Simulation summary

| compound | symmetry | theory | volume [Å^3/atom] | measured |
|---|---|---|---|---|
| Ga4Ag4Ba3 | #71 | r2SCAN | 27 | - |
| InNi4Pa5 | #83 | r2SCAN | 19 | - |
| LaBiS | P4/nmm | r2SCAN | 28 | - |
| Si4C3 | #199 | r²SCANh | 12 | - |
| AlCuGeSiAs4 | #82 | r2SCAN | 22 | - |
| Bi2Mg2Ba | #62 | HSE06+D3 | 31 | Bi2Mg2Ba (P-3m1): volume = 33.63 Å³/atom (diffraction) |
| Mg6SeS5 | #12 | r2SCAN | 18 | - |
| AlRuSc2 | #225 | r2SCAN | 18 | - |